DFT results

Experiment gives ZrGeO4 (I41/a) a volume of 10.41 Å³/atom (diffraction). With GGA-PBEsol, we obtain for ZrGeO4 (I41/a) a mean atomic volume of 10.4 Å³ per atom.
As measured, GaAs (F-43m) has a volume of 22.59 Å³/atom (diffraction). Calculations on zinc-blende GaAs (F-43m) with Tersoff (force field) yield a mean atomic volume of 22.6 Å³ per atom.
Measurements on Sb2S3 (Pnma) find a volume of 24.30 Å³/atom (diffraction). Calculations on orthorhombic diantimony trisulfide (Pnma) with MACE-MPA-0+D3(BJ) (machine-learned potential) yield a mean atomic volume of 24.0 Å³ per atom.
Calculations on tetragonal ordered Cd0.5Hg0.5Te (P-4m2) with r²SCAN yield a mean atomic volume of 35.4 Å³ per atom.
When PbO2 (Pbcn) is measured, the volume is 13.49 Å³/atom (diffraction). Calculations on α-plumbic oxide (Pbcn) with GGA-PBEsol yield a mean atomic volume of 13.7 Å³ per atom.
With GGA-PBEsol, we obtain for tetragonal SnSrP (P4/nmm) a mean atomic volume of 27.7 Å³ per atom.
With GGA-PBE, we obtain for rhombohedral sodium indate (R-3m) a mean atomic volume of 12.9 Å³ per atom.
With DFT-LDA, we obtain for monoclinic Cu3InSc2O6 (C2/m) a mean atomic volume of 12.7 Å³ per atom.
Experimentally, Ti (P63/mmc) has a volume of 17.64 Å³/atom (diffraction). Calculations on face-centered cubic titanium with GGA-PBEsol yield a mean atomic volume of 16.7 Å³ per atom.
In the lab, SnNiCu2 (Fm-3m) shows a volume of 13.26 Å³/atom (diffraction). With MACE-MPA-0 (machine-learned potential), we obtain for orthorhombic SnNiCu2 (Pmn2_1) a mean atomic volume of 13.8 Å³ per atom.
With SevenNet-0 (machine-learned potential), we obtain for rhombohedral ordered K0.5Li0.5NbO3 (R3) a mean atomic volume of 13.2 Å³ per atom.
Calculations on trigonal W3Zr2HfN6 (P3) with GGA-PBE yield a mean atomic volume of 11.8 Å³ per atom.
As measured, ZnSe (F-43m) has a volume of 22.55 Å³/atom (diffraction). With GGA-PBE, we obtain for zinc-blende ZnSe (F-43m) a mean atomic volume of 23.6 Å³ per atom.
Calculations on monoclinic BiSb5As6 (Cm) with GGA-PBE yield a mean atomic volume of 27.4 Å³ per atom.
Calculations on PtNiGe2 (Pmn21) with GGA-PBEsol yield a mean atomic volume of 14.8 Å³ per atom.
With GGA-PBE, we obtain for tetragonal Y2PS (P4/mmm) a mean atomic volume of 21.9 Å³ per atom.
With GGA-PBE, we obtain for rhombohedral In6P5As (R3) a mean atomic volume of 26.9 Å³ per atom.
With PET-MAD-S 1.6 (machine-learned potential), we obtain for InGa3As3P (Amm2) a mean atomic volume of 23.6 Å³ per atom.
With GGA-PBEsol, we obtain for orthorhombic Ti2AuYO6 (Pmn2_1) a mean atomic volume of 11.7 Å³ per atom.
Calculations on orthorhombic Ga2Ta6ZnBe (Amm2) with PET-OMat-S (machine-learned potential) yield a mean atomic volume of 16.1 Å³ per atom.
Calculations on rhombohedral NiVF (R3m) with PET-OMAD-S (machine-learned potential) yield a mean atomic volume of 10.9 Å³ per atom.
With PET-OMat-S+D3(BJ) (machine-learned potential), we obtain for WSSe (Cm) a mean atomic volume of 18.8 Å³ per atom.
Calculations on tetragonal ordered Cd0.2Hg0.8S (I-4m2) with Stillinger-Weber (force field) yield a mean atomic volume of 25.1 Å³ per atom.
Measurements on Nb3Pb (Pm-3n) find a volume of 18.96 Å³/atom (diffraction). With GGA-PBE, we obtain for A15 Nb3Pb (Pm-3n) a mean atomic volume of 19.5 Å³ per atom.
Measurements on YVO4 (I41/amd) find a volume of 13.28 Å³/atom (diffraction). With PET-OMat-S (machine-learned potential), we obtain for scheelite-type yttrium vanadate (I4_1/a) a mean atomic volume of 12.2 Å³ per atom.
With MACE-MPA-0 (machine-learned potential), we obtain for Cu6In3Al2GaO12 (P-31m) a mean atomic volume of 12.5 Å³ per atom.
Calculations on cubic ordered Ba0.5Sr0.5NbO3 (Fm-3m) with SevenNet-l3i5 (machine-learned potential) yield a mean atomic volume of 14.0 Å³ per atom.
With PET-OMat-S (machine-learned potential), we obtain for rhombohedral ordered In0.4Al0.6P0.4As0.6 (R3m) a mean atomic volume of 24.6 Å³ per atom.
With SevenNet-l3i5 (machine-learned potential), we obtain for orthorhombic RuGeO4 (Cmmm) a mean atomic volume of 10.4 Å³ per atom.
With PET-MAD-S 1.6 (machine-learned potential), we obtain for Zn3CdTe4 (P-43m) a mean atomic volume of 30.1 Å³ per atom.
With PBE+D3(BJ), we obtain for monoclinic ordered Cd0.25Zn0.75Se0.25S0.25Te0.5 (Cm) a mean atomic volume of 26.2 Å³ per atom.
With GGA-PBEsol, we obtain for rhombohedral Mn3Cd2Te5 (R3m) (remark: not the ground state) a mean atomic volume of 31.9 Å³ per atom.